- TiCu in Pnma: PET-OMAD-S (machine-learned potential) volume per atom 14 A^3/atom; vs experimental value: TiCu (P4/mmm): volume = 14.08 Å³/atom (diffraction)